LaCrGe3 (space group P63/mmc); PBE; density of electronic states g(E) within roughly 0.4 eV on either side of the Fermi level 0.359 states/eV per atom; spin polarisation near the Fermi level -19.92 %; max. atomic spin moment m<sub>s</sub> 1.483 μ_B; vs experiment: ordered moment = 1.22 μB (hexagonal BaNiO3-type, for Cr, neutron diffraction)
TiW<sub>2</sub>HfSi<sub>4</sub> (space group #25), germanium dopant on a silicon site (GeSi) (next to 2 Hf, 6 Si, 1 Ti and 3 W), 25% Ge; r2SCAN (remark: doubtful: the cells may differ in a second way, such as a distortion that only some of them made, so their differences needn't come from the stated change); unit-cell parameter a 3.047 Å; unit-cell parameter b 7.858 Å; cell parameter along the c axis 5.274 Å; average distance from the dopant site to its 12 nearest neighbors 2.872 Å; lattice volume change on a per-atom basis 1.617 %
Pt<sub>3</sub>PdSi<sub>4</sub> (space group #6), neutral platinum vacancy (VPt) (site 1 of 3), 32-atom cell; PBE; density of electronic states g(E) within roughly 0.4 eV on either side of the Fermi level 0.258 states/eV per atom
Sc<sub>4</sub>IrCuZn<sub>2</sub> (space group #166); optB88-vdW (remark: doubtful: the average over energy may be far from the value at the Fermi level itself, and can even change the other way); density of electronic states g(E) within roughly 0.4 eV on either side of the Fermi level 0.668 states/eV per atom
Ta2WSi6, (001) film, about 13 Å thick ({0001} on the underlying hexagonal axes), with Hf for the outermost Ta; PBE; electron work function 3.39 eV
Cd<sub>3</sub>F<sub>2</sub>Br<sub>2</sub>Cl<sub>2</sub> (space group #69); SevenNet-0 (machine-learned potential); Voigt–Reuss–Hill shear modulus 9.39 GPa; polycrystalline Young's modulus (Hill) 25.32 GPa; highest Γ-point phonon frequency of the simulation cell 427.9 cm^-1
Ni<sub>3</sub>Fe (space group #139), (100) facet, 7.0 Å film; PBEsol; magnetic moment per atom 1.20 Bohr magnetons per atom
Ni<sub>2</sub>SbPS<sub>6</sub> (space group #157), neutral nickel vacancy (VNi), 30-atom cell, from the pure elements; PET-OMat-S (machine-learned potential) (remark: doubtful: it includes the strain energy of another functional's geometry); E<sub>f</sub> 1.64 eV
Sn3S2Se3Te, As substituting for Se (site 2 of 3) in a sheet, 1 in 9; PBE (remark: doubtful); unit-cell parameter b 20.07 Å
Sr2HfZrO6 (space group I4/m), F substituting for O (2-fold site), 1 in 18; PBE; unit-cell parameter a 5.808 Å; cell parameter along the c axis 8.431 Å; average distance from the dopant site to its 2 nearest neighbors 2.245 Å; lattice volume change on a per-atom basis 0.982 %
SrCaH4 (space group Pmn21), (100) surface, 5.6 Å film; PBE0@PBE; calculated lowest direct bandgap 5.062 eV
Fe2CoNi (space group P4/mmm), (110) surface, 6.1 Å film; PBEsol (remark: doubtful: the cell's symmetry or starting geometry may have kept it from a lower structure); electron work function 4.95 eV
Li4OI2 (space group I4/mmm), sheet, 1 layer; r2SCAN+rVV10; calculated band-gap energy 5.17 eV
GeSi<sub>5</sub> (space group #156), (11-20) facet, 5.9 Å film, hydrogen-capped; PW91 (remark: doubtful: it includes the strain energy of another functional's geometry); surface energy referenced to the bulk and molecular H<sub>2</sub> 0.041 J m-2
NbMoS<sub>4</sub> (space group #8), two-dimensional crystal, 2 layers; PBE+D3(BJ); mean nearest-neighbor separation 2.417 Å; out-of-plane distance between the outermost atoms 9.030 Å; mean spacing of neighbouring layers 5.886 Å
lead sulfide, two-dimensional crystal; LDA; unit-cell parameter a 4.124 Å; mean nearest-neighbor separation 2.646 Å; out-of-plane distance between the outermost atoms 2.809 Å; average distance between Pb and its 5 nearest neighbours 2.866 Å
portlandite CaH<sub>2</sub>O<sub>2</sub>, two-dimensional crystal, 1 layer; LDA; valence band maximum below the vacuum level 5.00 eV
WSeTe (space group #6), neutral tungsten self-interstitial (W<sub>i</sub>), 24-atom cell, from the pure elements; rev-vdW-DF2; E<sub>f</sub> 4.74 eV
kyanite (Al2SiO5) (space group P-1); PBEsol; unit-cell parameter a 5.587 Å; unit-cell parameter b 7.143 Å; cell parameter along the c axis 7.877 Å; vs experiment: a = 7.126, b = 7.852, c = 5.572 Å (single crystal, single-crystal X-ray diffraction, on the paper's own axes)
Ba<sub>2</sub>Cl<sub>3</sub>F (space group #26); PBEsol; average distance between Cl and its 3 nearest neighbours 3.097 Å
Cd2In2AlGaO8 (space group C2/m); PBE; volumetric mass density 6.252 g/cm³; mean nearest-neighbor separation 2.044 Å; unit-cell parameter a 10.90 Å; unit-cell parameter b 6.466 Å; cell parameter along the c axis 6.195 Å; β (conventional cell) 124.3 °
TaMo3N4, (10-10) film, about 7 Å thick, with P for the outermost N; PBEsol; density of electronic states g(E) within roughly 0.2 eV on either side of the Fermi level 0.664 states/eV per atom
Sn<sub>2</sub>ZnO<sub>3</sub> (space group #12), (100) facet, 13.3 Å film; LDA; E<sub>vac</sub> − E<sub>CBM</sub> 3.29 eV
germanium-I, (111) facet, 19.7 Å film, hydrogen-capped; PBEsol; film thickness t between the outermost non-hydrogen atom centers 17.13 Å; minimum interatomic distance excluding H atoms 2.450 Å